{"compound": "EuIn2As2", "space_group": "P63/mmc", "method": "r²SCAN+rVV10", "formation energy [eV/atom]": -0.80}
{"compound": "rock-salt InTe", "method": "r²SCAN+D3", "volume [Å³/atom]": 29.6, "experimental value": "volume 29.22 Å³/atom (diffraction)"}
{"compound": "Ag2In2GeSe6", "space_group": "No. 9", "method": "B3LYP", "theoretical band gap [eV]": 1.75, "experimental value": "optical gap 1.55 eV (single crystal, 300 K, at fixed absorption level 300 cm-1, optical transmission)"}
{"compound": "TiS3", "space_group": "No. 11", "method": "BLYP", "remark": "it relaxed far from the starting structure; the highest polar mode's", "TO phonon at Γ [cm⁻¹]": 529}
{"compound": "α-CoI2", "method": "DFT-PBE", "volume [Å³/atom]": 32.1}
{"compound": "orthorhombic BaH2", "method": "DFT-r2SCAN", "lattice constant a [Å]": 6.806, "lattice constant b [Å]": 4.147, "lattice constant c [Å]": 7.867, "experimental value": "a = 6.782, b = 4.16, c = 7.843 Å (orthorhombic cotunnite-type, 298 K, Pnma setting, neutron powder diffraction, on the paper's own axes)"}
{"compound": "Li2EuGeS4", "space_group": "No. 121", "method": "DFT-PBE", "remark": "in its own antiferromagnetic order", "magnetic moment [μB/atom]": 0.00}
{"compound": "A15 V3Si", "method": "optB88-vdW", "isotropic shear modulus [GPa]": 40.0, "isotropic Young's modulus [GPa]": 112, "isotropic Poisson's ratio": 0.405, "elastic constant C11 [GPa]": 226, "elastic constant C12 [GPa]": 183, "elastic constant C13 [GPa]": 183, "experimental value": "Young's modulus 213 GPa (ultrasonic), Poisson's ratio 0.298, C11 287.3 GPa (A15, single crystal, 298 K), C12 120.9 GPa (A15, single crystal, 298 K)"}
{"compound": "chalcopyrite CuFeS2", "system": "at the r²SCAN equilibrium geometry", "method": "G0W0 from HSE06 with spin-orbit coupling", "theoretical band gap [eV]": 1.22, "experimental value": "band gap 0.53 eV (chalcopyrite, 298 K)"}
{"compound": "orthorhombic Ta3N5", "method": "rVV10", "remark": "without LO-TO splitting", "highest zone-center phonon [cm-1]": 863, "experimental value": "Ta3N5 (orthorhombic Ta3N5, Cmcm): highest zone-centre phonon 910 cm⁻¹ (film, 300 K, Raman spectroscopy)"}
{"compound": "BiTeI", "space_group": "No. 156", "system": "geometry optimized at the r²SCAN+rVV10 level", "method": "G0W0 from PBE", "theoretical band gap [eV]": 1.71, "experimental value": "band gap 0.36 eV (trigonal polar layered, optical spectroscopy)"}
{"compound": "LuCd4O(BO3)3", "space_group": "No. 8", "method": "LAK", "theoretical least direct gap [eV]": 2.75}
{"compound": "C14 YOs2", "method": "HSEsol", "magnetic moment [μB/atom]": 0.10}
{"compound": "Na2CdGe2Se6", "space_group": "No. 9", "method": "HSEsol", "theoretical band gap [eV]": 2.44}
{"compound": "cubic TlI", "method": "rev-vdW-DF2", "TO phonon at Γ [cm⁻¹]": 33.5, "experimental value": "zone-centre TO phonon 52 cm⁻¹ (CsCl type)"}
{"compound": "Eu2O2(SO4)", "space_group": "No. 15", "method": "revPBE+D3", "formation energy [eV/atom]": -2.36}